rev-vdW-DF2 gives PtLaGe2Si (I4mm) an electronic DOS in a window of about ±0.2 eV centered on the Fermi energy of 0.280 states/eV per atom, a VRH shear modulus G of 43.01 GPa, an E_VRH of 112.9 GPa, a C11 of 149.8 GPa, a C12 of 79.00 GPa and a C13 of 73.95 GPa.

PBEsol predicts that TiV2CN2 (I4/mmm) has an electronic DOS in a window of about ±0.4 eV centered on the Fermi energy of 0.639 states/eV per atom, a VRH shear modulus G of 200.9 GPa, an E_VRH of 497.0 GPa, an ω_max(Γ) of the simulation cell of 720.6 1/cm, a Voigt-Reuss-Hill Poisson ratio ν_VRH of 0.237 and a longitudinal acoustic velocity (polycrystalline average) of 9.924 km/s.

PBEsol gives Rh8MoTa (Cmmm) ((001) in-plane biaxial strain of -2%) a cell volume per atom of 14 Å³/atom.

DD-RSH-CAM gives ZnMgO2 (I-42d) ((001) in-plane biaxial strain of -0.75%) a calculated energy gap of 5.4 eV. Experiment gives Mg0.5Zn0.5O (alloy) a band gap of 4.5 eV (film, metastable solid solution).

r2SCAN gives ScTiCu2 (P4/mmm) a cell volume per atom of 16 Å³/atom.

r2SCAN predicts that Zn7S2Se2Te3 (R3m) has a hole effective mass (harmonic mean over directions) of 0.321 m_e.

optB86b-vdW gives NiPt2Co3 (P3m1) a magnetic moment per atom of 1.1 μ_B/atom.

r2SCAN gives Si3C2Ge (C222) (at 9 GPa) a cell volume per atom of 13 Å³/atom.

rVV10 gives Sn4Ga3AlS4 (Pm) an electronic DOS in a window of about ±0.4 eV centered on the Fermi energy of 0.361 states/eV per atom.

r2SCAN gives Ga2MgAg2Y2 (P-1) (P-1 configuration) a ρ of 6.320 g/cc, an average nearest-neighbor distance of 2.805 angstrom, a cell parameter a of 5.690 angstrom, a b of 7.099 angstrom and a lattice parameter c of 8.221 angstrom.

TASK predicts that CsSbN2 (Fd-3m) has an electron band mass of 0.15 m_e.

rMGGAC predicts that In2Co2Rh4BC (I4/mmm) has a magnetic moment per atom of 0.3 μ_B/atom.

r2SCAN gives LaPbO2Br (I4mm) a cell parameter a of 4.103 angstrom, a lattice parameter c of 13.22 angstrom, a ρ of 6.833 g/cc and an average nearest-neighbor distance of 2.564 angstrom.

r2SCAN gives KTlI2 (R-3m) a VRH shear modulus G of 6.38 GPa, an E_VRH of 16.63 GPa, a C11 of 22.26 GPa, a C12 of 7.82 GPa and a C13 of 12.16 GPa.

AM05 predicts that MgPb4S3Se2 (I4mm) has a hole effective mass (harmonic mean over directions) of 0.264 m_e.

PBEsol gives V6GePb (Pm-3) (under 6 GPa) a cell volume per atom of 14 Å³/atom.

mBEEF predicts that MnLaSbO6 (P312) ((0001) in-plane biaxial strain of -1%) has a max. atomic spin moment ms of 2.786 Bohr magnetons.

OFR2 predicts that VSi (P213) has a cell volume per atom of 13 Å³/atom.

MVS predicts that Ag2NiAu (P4/mmm) (at 6 GPa) (remark: doubtful: the average over energy may be far from the value at the Fermi level itself, and can even change the other way) has an electronic DOS in a window of about ±0.2 eV centered on the Fermi energy of 0.556 states/eV per atom.

HSE06 predicts that SiGe4 (R-3m) (+2% biaxial strain parallel to (11-20), zero out-of-plane strain) has a calculated energy gap of 0.7 eV. Experimentally, unstrained Ge0.8Si0.2 (diamond, random alloy, Fd-3m) has a band gap of 0.85 eV (300 K).

GLLB-SC gives Zn2HgSnS4 (I-42m) a hole effective mass (harmonic mean over directions) of 1.504 m_e.

HSE06 predicts that BZO (BaZrO3) (I4/mcm) has a calculated Eg^dir of 4.747 eV. As measured, BaZrO3 (cubic perovskite, Pm-3m) has a smallest direct gap of 4.86 eV (UV-visible transmittance).

r2SCAN+rVV10 gives iron distannide (FeSn2) (I4/mcm) ((001) in-plane biaxial strain of -2.4%) (remark: doubtful) a cell volume per atom of 18 Å³/atom. When unstrained FeSn2 (I4/mcm) is measured, the volume is 18.97 Å³/atom (diffraction).

MGGAC predicts that Se3Te2 (Cc) ((001) in-plane biaxial strain of +2.4%) has an electron band mass of 0.56 m_e.